Simulation summary

PBEsol run on Sr2BiI (#74) finished: cell volume per atom = 38.7 Å³ per atom
optPBE-vdW run on C22F14 (#12) finished: cell volume per atom = 12.3 Å³ per atom; vs experiment: volume 12.50 Å³/atom (diffraction)
HSE06 run on Ni3Pt4Cu (#123), +1% uniaxial strain along [001] finished: theoretical energy gap = 0.00 eV
WC run on KReF6 (#225), +3% uniaxial strain along [110] (remark: doubtful: the average over energy may be far from the value at the Fermi level itself, and can even change the other way) finished: density of states within about 0.2 eV of the Fermi energy = 1.031 states/eV per atom
r2SCAN run on Ta2VSiC4 (#156) finished: density of states within about 0.2 eV of the Fermi energy = 0.514 states/eV per atom
r2SCAN run on K2TlPO4 (#44), +1.5% biaxial strain in the (001) plane (remark: doubtful) finished: hole effective mass m_h* harmonically averaged over directions = 1.453 m₀
HSE06 run on InAl4As4Sb (#160), +1% biaxial strain in the (0001) plane, other dimensions held finished: theoretical energy gap = 1.24 eV
PBEsol run on Sr2TaO4 (#139) finished: K_0 = 143 GPa